Calculated properties

## TaWSe2Te2 (space group P3m1), +3% biaxial strain in the (0001) plane
DFT-PBEsol results
density of states within about 0.2 eV of the Fermi level: 0.510 states/eV per atom

## SnGeSi2O8 (space group #44)
hybrid DFT (HSE06) results
calculated smallest direct gap: 4.549 eV

## Sr2NbRuO6 (space group #127)
DFT-PBEsol results
magnetic moment: 0.11 μB per atom

## PdNi3SiGe3 (space group #6)
DFT-PBE results
density of states within about 0.2 eV of the Fermi level: 0.282 states/eV per atom

## Y2Al3BN6 (space group Cm)
DFT (r2SCAN) results
hole mass (harmonic mean over directions): 1.368 m_e

## NiAs-type nickel bismuthide (space group #194)
AM05 results
calculated band gap: 0.00 eV
measured: band gap 0 eV (B8_1, a metal, no gap)

## Zn2TeS (space group P-4m2)
DFT-PBEsol results
remark: without LO-TO splitting
highest zone-center phonon: 266 cm⁻¹

## Zn2SnGeO6 (space group #146), -0.8% (0001) biaxial strain
MACE-MPA-0 (machine-learned potential) results
energy relative to the unstrained cell: 1.610 meV/atom
mean in-plane stress, positive in tension: -3.004 GPa

## InGaAl2O6 (space group #146)
SevenNet-l3i5 (machine-learned potential) results
volume: 10.1 Å³ per atom

## MoAg (space group Cmmm), +1% uniaxial strain along [001]
DFT-PBE results
volume: 16.5 Å³ per atom

## Cu2Co3Ni3 (space group P-4m2)
SevenNet-l3i5 (machine-learned potential) results
bulk modulus: 204 GPa

## ThPt2 (space group Fd-3m)
MACE-MPA-0 (machine-learned potential) results
formation energy: -1.00 eV per atom

## HfFe6Ge6-type LuMn6Sn6, magnetic moments reversed on every other (10-11) plane
DFT-PBE results
volume: 18.3 Å³ per atom

## In4Se3S (space group #156)
DFT (LDA) results
volume: 27.5 Å³ per atom

## Si6CGe5 (space group #156), at 4 GPa
DFT-PBEsol results
calculated band gap: 0.00 eV

## SnSi3 (space group #160)
DFT-PBE results
volume: 24.1 Å³ per atom

## lead metastannate (space group #99)
AM05 results
calculated smallest direct gap: 1.698 eV
measured: PbSnO3 (Fd-3m): band gap 2.8 eV (powder, UV-vis diffuse reflectance)

## Ta3WO8 (space group P2/m)
PET-OMat-S (machine-learned potential) results
remark: doubtful: it relaxed to a cell whose proportions differ from the given one's by over 8%; without LO-TO splitting
highest zone-center phonon: 768 cm⁻¹

## lithium hexafluoromanganate(IV) (space group #164)
PBE+U results
formation energy: -2.86 eV per atom

## NaAgO (space group I4/mmm), started as I4/mmm
AM05 results
calculated band gap: 1.28 eV

## ZnGeSi2N4 (space group #82)
MACE-MPA-0 (machine-learned potential) results
formation energy: -0.51 eV per atom

## Ti2Nb3CrN6 (space group #156)
DFT-PBEsol results
lattice constant a: 3.020 Å
lattice constant c: 14.82 Å
density: 7.242 g/cm³
mean distance to the nearest neighbour: 2.118 Å
shortest distance from Cr to its first shell of neighbours: 2.057 Å
longest distance from Cr to its first shell of neighbours: 2.061 Å

## tungsten(IV) telluride, two-dimensional crystal, uniaxial ε = +1.5% along the shortest lattice translation
HSE06@PBE results
electron affinity: 3.22 eV

## ScPb2BiO6 (space group #225)
hybrid DFT (HSE06) results
calculated smallest direct gap: 3.249 eV

## arsenous iodide (space group #173)
rev-vdW-DF2 results
lowest optical phonon at the zone centre (negative if imaginary): 37.80 cm⁻¹

## Hf2ZrTiO8 (space group #65)
r2SCAN+rVV10 results
calculated smallest direct gap: 3.031 eV

## Al5BN3As3 (space group #8), at 3 GPa
DFT (LDA) results
remark: doubtful: the average over energy may be far from the value at the Fermi level itself, and can even change the other way
density of states within about 0.4 eV of the Fermi level: 0.142 states/eV per atom

## Mo7Rh3 (space group #156), using the Ru7Rh3 cell parameters
DFT-PBEsol results
mean distance to the nearest neighbour: 2.597 Å
mean distance from the Mo site to its 12 nearest neighbours: 2.679 Å

## HgMn (space group #123), using the PtMn cell parameters
DFT-PBEsol results
density of states within about 0.4 eV of the Fermi level: 0.768 states/eV per atom
largest spin moment on one atom: 3.065 μB
measured: unstrained HgMn (Pm-3m): ordered moment 3.9 μB (for Mn, neutron diffraction)

## Na4NiFe2O6 (space group #12)
PBE+U results
formation energy: -1.53 eV per atom

## trilithium bismuthide (space group #194), +2.4% axial strain in the [11-20] direction
PET-OMat-S (machine-learned potential) results
lowest optical phonon at the zone centre (negative if imaginary): 36.13 cm⁻¹

## KTiSe2 (space group #160)
DFT-PBEsol results
volume: 23.0 Å³ per atom